{"formula": "C15 CaAl2", "xc": "MACE-MPA-0 (machine-learned potential)", "average volume per atom [Å3/atom]": 21.2, "experiment": "volume = 21.49 Å³/atom (diffraction)"}
{"formula": "Ge3Si", "sg": "C2/m", "case": "+1% strain applied along the [001] axis", "xc": "GFN1-xTB (tight binding)", "average volume per atom [Å3/atom]": 23.8}
{"formula": "Cd2NF", "sg": "P-3m1", "xc": "PBE", "average volume per atom [Å3/atom]": 15.4}
{"formula": "Sc6HgAlC2", "sg": "P4/mmm", "xc": "PBEsol", "average volume per atom [Å3/atom]": 17.9}